Calculated properties

| Crystal | Space group | Theory | Average volume per atom [Å³ per atom] | experiment |
|---|---|---|---|---|
| trigonal Cs3P2Br9 | P-3m1, #164 | PBEsol | 32.4 | - |
| triclinic Ga2ScAlO6 | P1, #1 | PBEsol | 10.8 | - |
| Li | Im-3m | r2SCAN | 21.1 | volume = 21.05 Å³/atom (20 K, diffraction) |
| monoclinic ScAl3O6 | Cm, #8 | SCAN | 9.6 | - |
| cubic MgTe | Fm-3m, #225 | PET-OMat-S (machine-learned potential) | 26.6 | MgTe (P63mc): volume = 32.42 Å³/atom (diffraction) |
| rhombohedral InBiPCl | R3m, #160 | PBE+D3(BJ) | 26.7 | - |
| tetragonal Ga3As2Sb | I-4m2, #119 | PET-MAD-S 1.6 (machine-learned potential) | 24.8 | - |
| triclinic Al3InSe4 | P1, #1 | r²SCAN+D3(BJ) | 26.4 | - |
| tetragonal TaNb3Si4C8 | I-4m2, #119 | PBEsol | 12.2 | - |
| orthorhombic WMoSi4 | Cmmm, #65 | PBEsol | 13.3 | - |
| zinc-blende InAs | - | r2SCAN | 28.5 | volume = 27.79 Å³/atom (diffraction) |
| rock-salt MgSe | Fm-3m, #225 | PBE | 20.9 | - |